First-principles data

SnPtO4 (Cmmm, no. 65) was studied in WC (remark: doubtful: it includes the strain energy of another functional's geometry), where its E_f equals -1.12 eV atom⁻¹.
NiSn (P63/mmc, no. 194) (same cell size and shape as AuSn) was studied in LDA (VWN), where its calculated bandgap equals 0.00 eV.
Within r2SCAN+D3(BJ), ordered AlAs0.6Sb0.4 (R3m, no. 160) is found to have a calculated bandgap of 1.07 eV.
Within DFT-r2SCAN, Cd7S4Te3 (R3m, no. 160) is found to have a volume per atom of 29.3 Å³/atom.
Within r2SCAN+D3(BJ)-ATM, Na3InP2O8 (C2/m, no. 12) is found to have a mh* (harmonic average over directions) of 2.079 m_e.
Within DFT-r2SCAN, CaCu2SiSe4 (I-42m, no. 121) is found to have a calculated bandgap of 1.54 eV.
tetragonal Cu3AsS4 (+1% [100] uniaxial strain) was studied in DFT-r2SCAN, where its volume per atom equals 18.2 Å³/atom. In experiments on unstrained Cu3AsS4 (Pmn21), the volume is 18.27 Å³/atom (diffraction).
Within DFT-HSE06, polar orthorhombic hafnium(IV) oxide (Pca21, no. 29) (-3% [010] uniaxial strain, lateral dimensions fixed) is found to have a calculated min. direct gap of 6.199 eV. Experiment gives unstrained HfO2 (phase not stated) a smallest direct gap of 5.9 eV.